SevenNet-0 (machine-learned potential) gives orthorhombic IrRuNb₂O₈ in #65 (remark: without LO-TO splitting) an ω_max(Γ) of 630 cm-1.
PBEsol predicts that Al2PAs in R3m (+2.4% biaxial strain in the (0001) plane) (remark: without LO-TO splitting) has an ω_max(Γ) of 409 cm-1.
PET-MAD-S 1.6 (machine-learned potential) predicts that rhombohedral Sn₂AgAs₂ in #166 (remark: without LO-TO splitting) has an ω_max(Γ) of 182 cm-1.
PBEsol gives hexagonal Sn₂KAsBr₂ in #187 (applied [0001]–[112̄0] shear of +2.4%) (remark: without LO-TO splitting) an ω_max(Γ) of 162 cm-1.
PET-OMat-S (machine-learned potential) gives tetragonal Al₃RuCoNi in #99 (remark: without LO-TO splitting) an ω_max(Γ) of 368 cm-1.
PBEsol predicts that orthorhombic ordered Hg₀.₅Zn₀.₅Se₀.₅Te₀.₅ in #25 (remark: without LO-TO splitting) has an ω_max(Γ) of 185 cm-1.
PET-MAD-S 1.6 (machine-learned potential) predicts that GaAlP2 in P3m1 (-0.8% uniaxial strain along [0001]) (remark: without LO-TO splitting) has an ω_max(Γ) of 436 cm-1.
PBE predicts that NaHgSc2Te4 in P4/mmm (remark: without LO-TO splitting) has an ω_max(Γ) of 209 cm-1.
vdW-DF-C09 gives trigonal Sn₄In₂NiPd in #164 (remark: without LO-TO splitting) an ω_max(Γ) of 199 cm-1.
Tersoff (force field) predicts that SiO2 in P6222 (+1.5% biaxial strain in the (0001) plane) (remark: without LO-TO splitting) has an ω_max(Γ) of 1230 cm-1. Measurements on unstrained SiO2 (rutile (stishovite), P42/mnm) find a highest zone-centre phonon of 967 cm⁻¹ (Raman scattering).
BLYP+D3(BJ) gives tetragonal Na₄H₃F in #123 (remark: without LO-TO splitting) an ω_max(Γ) of 1008 cm-1.
PBE gives a sheet of NbSSe (remark: without LO-TO splitting) an ω_max(Γ) of 361 cm-1.
MACE-MPA-0 (machine-learned potential) predicts that a sheet of SnS2 (+4% uniaxial strain along a shortest lattice vector, other dimensions held) (remark: without LO-TO splitting) has an ω_max(Γ) of 306 cm-1.
PBEsol predicts that tetragonal GaIn₂As₃ in #119 (biaxially strained by +2.4% in the (001) plane, cell otherwise fixed) (remark: without LO-TO splitting) has an ω_max(Γ) of 226 cm-1.
PBEsol predicts that tetragonal NbHfCN in #123 (remark: without LO-TO splitting) has an ω_max(Γ) of 600 cm-1.
PBE predicts that cubic calcium titanium trioxide (under an applied pressure of 1.5 GPa) (remark: without LO-TO splitting) has an ω_max(Γ) of 562 cm-1.
PBEsol gives Ba2ZnTeO6 in Fm-3m (-2% biaxial strain in the (001) plane) (remark: without LO-TO splitting) an ω_max(Γ) of 701 cm-1.
PBEsol predicts that monoclinic ordered AlP₀.₂₅As₀.₇₅ in #8 (-1.5% isotropic strain within the (001) plane) (remark: without LO-TO splitting) has an ω_max(Γ) of 415 cm-1.
PET-MAD-S 1.6 (machine-learned potential) gives Cd2Zn2Se3Te in Pmm2 (+3.6% shear strain between [001] and [010]) (remark: without LO-TO splitting) an ω_max(Γ) of 208 cm-1.
RPBE predicts that Ge3Si in P-3m1 (+1.6% uniaxial strain along [0001]) (remark: without LO-TO splitting) has an ω_max(Γ) of 366 cm-1.
PBEsol gives orthorhombic CuThAgS₃ in #63 (remark: without LO-TO splitting) an ω_max(Γ) of 299 cm-1.
PBE+SOC predicts that rhombohedral NaBrF₂ in #166 (remark: without LO-TO splitting) has an ω_max(Γ) of 462 cm-1.
PET-OMat-S (machine-learned potential) predicts that hexagonal ordered Hg₀.₅Zn₀.₅Se in #186 (remark: without LO-TO splitting) has an ω_max(Γ) of 213 cm-1.
PBEsol predicts that beta-molybdenum digermanide in #139 (+0.5% isotropic strain within the (001) plane) (remark: without LO-TO splitting) has an ω_max(Γ) of 267 cm-1.
PBEsol predicts that orthorhombic lithium magnesium nitride (-4.5% isotropic strain within the (100) plane) (remark: without LO-TO splitting) has an ω_max(Γ) of 676 cm-1.
PBE predicts that zinc-blende germanium carbide in #216 (+3.6% strain applied along the [111] axis) (remark: without LO-TO splitting) has an ω_max(Γ) of 640 cm-1.
PET-OMAD-S (machine-learned potential) gives marcasite iron disulphide in #58 (-1% isotropic strain within the (001) plane) (remark: without LO-TO splitting) an ω_max(Γ) of 469 cm-1. In the lab, unstrained FeS2 (Pnnm) shows a highest zone-centre phonon of 455 cm⁻¹ (Raman scattering).
revPBE+D3 gives zinc-blende gallium mononitride (+2.4% uniaxial deformation along [001], cell otherwise fixed) (remark: without LO-TO splitting) an ω_max(Γ) of 558 cm-1. In the lab, unstrained GaN (F-43m) shows a highest zone-centre phonon of 552 cm⁻¹.
MACE-MPA-0 (machine-learned potential) gives monoclinic GaZn₂AgO₄ in #10 (remark: without LO-TO splitting) an ω_max(Γ) of 600 cm-1.
PBE gives cubic HfSiO₄ (hafnium(IV) silicate) in #216 (-0.8% isotropic strain within the (001) plane) (remark: without LO-TO splitting) an ω_max(Γ) of 1061 cm-1. As measured, unstrained HfSiO4 (I41/amd) has a highest zone-centre phonon of 1018 cm⁻¹ (Raman spectroscopy).
GFN1-xTB (tight binding) predicts that rhombohedral ScGa₃O₆ in #146 (remark: without LO-TO splitting) has an ω_max(Γ) of 591 cm-1.
PBE+D3(BJ) gives MoCrO6 in Pm (remark: without LO-TO splitting) an ω_max(Γ) of 1027 cm-1.